Simulation summary

TaPtAl (#74); DFT-r2SCAN; average volume per atom: 15.5 Å³/atom
ZnNi (#166); MS0; average volume per atom: 12.2 Å³/atom [experiment: ZnNi (Pm-3m): volume 12.30 Å³/atom (diffraction)]
Sr₂PdAgN (#123); mBEEF; average volume per atom: 22.9 Å³/atom
MnNbPt₂ (#123); DFT-r2SCAN; average volume per atom: 15.2 Å³/atom
K2Cs2SSe (P4mm); MS2; average volume per atom: 39.6 Å³/atom
OsSbS (P21/c); DFT-PBEsol; average volume per atom: 18.3 Å³/atom
NbSe₂Cl₂ (#12); rev-vdW-DF2; average volume per atom: 23.7 Å³/atom [experiment: NbSe2Cl2 (P-1): volume 23.68 Å³/atom (diffraction)]
NbMo₅Pt₂ (#115); DFT-r2SCAN; average volume per atom: 15.8 Å³/atom
Ti₃AuN (#221); DFT (LDA); average volume per atom: 13.4 Å³/atom
TiNbMnRu (#35); PET-OMat-S (machine-learned potential); average volume per atom: 14.6 Å³/atom
MgSeO₄ (#82), (001) plane strained biaxially by +1.5%; SevenNet-l3i5+D3(BJ) (machine-learned potential); average volume per atom: 18.5 Å³/atom
Cs₂YbCl₄ (#139), pressure: 3 GPa; SevenNet-0 (machine-learned potential); average volume per atom: 32.4 Å³/atom
Na2TlPO4 (I-42m); HSEsol; average volume per atom: 14.2 Å³/atom
Si (#63); optB88-vdW; average volume per atom: 15.7 Å³/atom [experiment: Si (Fd-3m): volume 20.02 Å³/atom (298 K, diffraction)]
Sb₂S₂Se (#166); HSE06+D3; average volume per atom: 25.3 Å³/atom
LaYPtCu (#38); DFT-r2SCAN; average volume per atom: 23.5 Å³/atom
TiCuAu (#107); MACE-MPA-0 (machine-learned potential); average volume per atom: 15.3 Å³/atom
Y₂Ag₂Se₃S (#8), pressure: 2 GPa; MACE-MPA-0 (machine-learned potential); average volume per atom: 24.8 Å³/atom
beta-GaS (#194); DFT (LDA); average volume per atom: 20.7 Å³/atom [experiment: volume 21.57 Å³/atom (diffraction)]
Au₃Cu₂Sn (#155); r2SCAN+SOC; average volume per atom: 18.1 Å³/atom
Cu₂CdI₄ (#121); DFT-PBEsol; average volume per atom: 31.5 Å³/atom
AgAlS₂ (#15); DFT (LDA); average volume per atom: 19.1 Å³/atom [experiment: AgAlS2 (P3m1): volume 18.14 Å³/atom (diffraction)]
Ti5Pt3 (Im-3m); DFT-PBEsol; average volume per atom: 15.3 Å³/atom
BaRh₃B₂ (#191), (0001) plane strained biaxially by +1%; DFT-HSE06; average volume per atom: 14.1 Å³/atom